Computed values

crystal	symmetry	system	method	remark	result	experiment
CaMn2O8 (calcium manganese oxide)	P-3m1, trigonal	-	HSE06+D3	doubtful: it relaxed to a cell whose proportions differ from the given one's by over 8%	calculated smallest direct gap 3.191 eV	-
ordered Cd0.4Mg0.6S0.2Te0.8	R3m, rhombohedral	-	DFT-LDA	-	calculated smallest direct gap 0.563 eV	-
Mg4ZnCdS6 (magnesium zinc cadmium sulfide)	C2/m, monoclinic	-	TASK	-	calculated smallest direct gap 3.226 eV	-
beta-Ga2O3	C2/m, monoclinic	-	M11-L	-	calculated smallest direct gap 2.735 eV	smallest direct gap = 4.9 eV (β, ARPES)
hexagonal GaTe	P63/mmc	+1.8% shear strain between [11-20] and [1-100]	rMS-RPBEl	-	calculated smallest direct gap 0.906 eV	GaTe (P63/mmc): smallest direct gap = 1.45 eV (film, optical transmission)
CaBr2 (calcium bromide)	R-3m, rhombohedral	-	rev-vdW-DF2	-	calculated smallest direct gap 4.512 eV	-
ZrS2 (zirconium sulfide)	R-3m, rhombohedral	-	r2SCAN+D3(BJ)	-	calculated smallest direct gap 1.882 eV	-
Ba4N2HCl	R-3m, rhombohedral	constrained to the Sr4N2HCl lattice	PBE0	-	calculated smallest direct gap 2.173 eV	-
RaCaPd2O6 (radium calcium palladium oxide)	P3m1, trigonal	-	HSE06 hybrid DFT	-	calculated smallest direct gap 3.546 eV; hole mass (harmonic mean over directions) 2.700 m_e	-
ordered AlAs0.5Sb0.5	P-4m2, tetragonal	uniaxial strain ∥ [110]: -1%	DFT-LDA	-	calculated smallest direct gap 0.591 eV	-
BaAu2SnTe4	I222	-	HSE06 hybrid DFT	-	calculated smallest direct gap 0.905 eV; hole mass (harmonic mean over directions) 0.520 m_e	-
KNaCdSiS2Se2	P1, triclinic	-	AM05	-	calculated smallest direct gap 2.035 eV	-
ordered Ge0.75Si0.25	Pmma, orthorhombic	(010) biaxial strain, ε = -1.5%	HSE06 hybrid DFT	-	calculated smallest direct gap 0.898 eV	-
CaZrTi2O7	C2	-	DSH	-	calculated smallest direct gap 7.183 eV	-
Sr2SnO4 (strontium tin oxide)	Cmce, orthorhombic	under 10 GPa pressure	SCAN+rVV10	-	calculated smallest direct gap 4.336 eV	Sr2SnO4 (Cmce) at ambient pressure: optical gap = 4.6 eV (roughly, at an unstated temperature, by optical absorption)
ordered AlP0.8Sb0.2	R3m, rhombohedral	-	HISS	-	calculated smallest direct gap 1.798 eV	-
SnPb2O4	P1	-	vdW-DF3-opt1	-	calculated smallest direct gap 2.041 eV	-
WMo2S5Te	Cm, monoclinic	-	HISS	-	calculated smallest direct gap 2.063 eV	-
Na2La4Ta2S11O	P1, triclinic	under 6 GPa pressure	HSE06 hybrid DFT	-	calculated smallest direct gap 2.232 eV	-
Ga6P2AsSb3	P3m1, trigonal	uniaxial strain ∥ [0001]: +3.6%	LC-ωPBE	-	calculated smallest direct gap 4.303 eV	-
CaV2O6 (calcium vanadium oxide)	C2/m, monoclinic	-	vdW-DF2	-	calculated smallest direct gap 2.562 eV	-
InGaS3	Cmc21	+0.75% biaxial strain in the (010) plane	HSE12+SOC	-	calculated smallest direct gap 3.106 eV	unstrained InGaS3 (P61): band gap = 2.73 eV (imaging spectroscopic ellipsometry)
CsLiZnO2 (cesium lithium zinc oxide)	P3m1, trigonal	-	HSE06 hybrid DFT	-	calculated smallest direct gap 3.489 eV	-
CuVO3 (copper vanadium oxide)	Cmcm, orthorhombic	-	HSE06 hybrid DFT	doubtful	calculated smallest direct gap 1.325 eV	-